Formula; Symmetry; Case; Theory; Remark; Result; experiment
(010)-oriented TaNb3O8 surface; Cmmm, #65; film thickness 3.5 Å; GGA-PBE; -; E_surf 1.2 J m⁻²; -
Ba2ZrSnO6; Fm-3m; -; GGA-PBE; -; "lattice constant a 8.417 Å; crystal density 6.466 g/cm3; average distance from each atom to its closest neighbor 2.277 Å; average distance from Ba to its 12 nearest neighbors 2.976 Å"; -
Cs4Sn3PbF12; Im-3m, #229; -; SevenNet-0 (machine-learned potential); -; K_0 43 GPa; -
Cd4ZnSe4Te; Cm; neutral Se vacancy (site 4 of 4), 30-atom cell, from the pure elements; LDA; doubtful: it includes the strain energy of another functional's geometry; formation enthalpy 3.4 eV; -
NaAgSc2Te2Se2; P4/mmm, #123; -; r²SCAN; -; "crystal density 5.480 g/cm3; average distance from each atom to its closest neighbor 2.856 Å; lattice constant a 5.713 Å; unit-cell parameter c 5.887 Å; average distance from Te to its 6 nearest neighbors 2.885 Å; average distance from Se to its 6 nearest neighbors 2.885 Å"; -
TiTaV2O8; P2/m, #10; -; r²SCAN; doubtful: it includes the strain energy of another functional's geometry; E_form -2.9 eV atom⁻¹; -
TiO2; Pnma, #62; -; GGA-PBEsol; -; average volume per atom 17 Å³ per atom; TiO2 (P42/mnm): volume 10.41 Å³/atom (diffraction)
alpha-quartz GeO2; P3221; (0001) surface, 9.5 Å film; GGA-PBE; -; E_vac − E_CBM 4.6 eV; -
(11-20)-oriented Cs2O surface; R-3m, #166; film thickness 10.7 Å; PBE+D3(BJ); doubtful: it includes the strain energy of another functional's geometry; E_surf 0.3 J m⁻²; -
MoPb2; P3_112, #151; -; LDA (VWN); -; calculated gap between the highest occupied and lowest unoccupied levels 0.000 eV; -
Ga2PSb; P3m1; Si substituting for Ga (next to 3 P and 1 Sb), 1 in 18; GGA-PBEsol; -; energy of substitution 1.3 eV; -
Mn5Si3-type Y5Si3; -; indium substitutional on silicon, 1 out of 12; rev-vdW-DF2; doubtful: it includes the strain energy of another functional's geometry; energy of substitution 1.1 eV; -
Zr3GeO8; I-42m, #121; neutral germanium-on-zirconium antisite (8-fold site), 24 atoms per supercell, pure elements as reference; GGA-PBE; -; formation enthalpy 8.2 eV; -
InGaSe2; R3m, #160; 2D slab, N = 2 layers; HSE06@PBE; -; calculated band gap 1.6 eV; -
Ge2SbBiSe5; P3m1; sheet, 1 layer; HSE; doubtful; IP 5.6 eV; -
Mg6SiGe2; Immm; (001) surface, 6.7 Å film; GGA-PBEsol; -; vacuum work function 4.2 eV; -